Computed values

* Mg₂SnGeSb₄(105) [I4̄, #82]: r²SCAN (remark: perhaps lowered by a distortion) surface energy σ 0.6 J m-2
* Zn₃CoS₄ [P4̄3m, #215]: r²SCAN+rVV10 heat of formation -0.8 eV/atom
* Bi3S4 [R-3m], (0001) surface: r²SCAN+D4 surface energy σ 0.1 J m-2
* Sn₄GeSbI [F222, #22]: r²SCAN computed energy gap 0.4 eV
* CuTa₂O₆ [P2₁/c, #14], temperature: 300: HSE06 relative contribution of four-phonon processes to the scattering of heat-carrying modes at 300 K, from the Boltzmann transport equation with HSE06 9.6 %, HSE06 BTE mean free path Λ50 at 50% thermal conductivity accumulation at 300 K 16.0 nm
* BaThP₂ [R3̄m, #166]: HSE06 computed smallest direct band-gap energy Eg,dir 1.03 eV
* W₃Be₄C₅ [P6̄m2, #187]: r²SCAN width of the spectral range with hyperbolic behavior 0.00 eV, chroma 3, lightness L* 70, a* 0.00, b* value -3, solar absorptivity of a planar surface 60 %
* beta-LuBO₃: r²SCAN, quasi-harmonic to first order αc (300 K, r²SCAN) 12.0 ppm/°C [observed: linear thermal expansion coefficient = 11.69 10⁻⁶/K (along c, 293 K, high-temperature powder XRD)]
* MnAlSi(103) [I4mm, #107], NM calculation: r²SCAN (remark: may be polar) surface energy σ 2.4 J m-2
* In₂Ga₃O₆N [R3m, #160]: r²SCAN heat of formation -1.7 eV/atom
* WRe₆Ir [P6̄m2, #187]: r²SCAN TDDFT reflectance at 58.4 nm 48.1 %, TDDFT reflectance at 30.4 nm 0.41 %, inverse absorption coefficient α⁻¹ at 58.4 nm from time-dependent density functional theory 4.0 nm, inverse absorption coefficient α⁻¹ at 30.4 nm from time-dependent density functional theory 25.5 nm
* Pt₂TiO₆ [P2₁2₁2, #18]: r²SCAN+U net spin moment 0.0 μB per atom
* Ga₂Al₂C₃ [R3̄m, #166]: G₀W₀@r²SCAN, with spin-orbit coupling where it matters, averaged at 300 K, over all directions mean effective mass of conduction electrons from one-shot GW 0.32 mₑ
* CrB-type CaSi [Cmcm]: r²SCAN ρ(300 K) for 8 nm × 8 nm wire from r2SCAN 42.2 μΩ·cm, weight resistivity due to phonon scattering (T = 300 K) 90.5 μΩ cm g/cm³
* TiVC₂ [P3̄m1, #164]: r²SCAN shear modulus μ 215 GPa, modulus of elasticity in tension 518 GPa
* Li₈CuAg₂AuSb₄ [I4̄2m, #121]: r²SCAN net spin moment 0.0 μB per atom
* L21 ScCo₂Sn: r²SCAN bulk modulus K 126 GPa
* W₂Si₃As₃S₄ [P312, #149]: r²SCAN+D4 net spin moment 0.0 μB per atom
* PdAgAu(114) [I4₁/amd, #141]: r²SCAN work function 4.9 eV
* HfGeBr₄Cl₂ [Cm, #8]: Meep, on r²SCAN with the gap of HSE06 193 nm extinction ratio as a wire-grid polarizer 24.8 dB, WGP transmission T (λ = 193 nm) 29 %
* Sr3LuBi3 [Pnma]: phonons at Γ and the response to a field (r²SCAN+rVV10) relative permittivity εr (static, AMSET input) 15.6, polar phonon effective energy ħω_eff 14 meV
* BiCuTe2 [R3m]: PBEsol (remark: without spin-orbit coupling) computed energy gap 0.1 eV
* HfSi₂N₄ [R3̄m, #166]: HSE06+D3 net spin moment 0.0 μB per atom
* Mn₄Al₃Si₅ [P2, #3]: r²SCAN bulk modulus K 127 GPa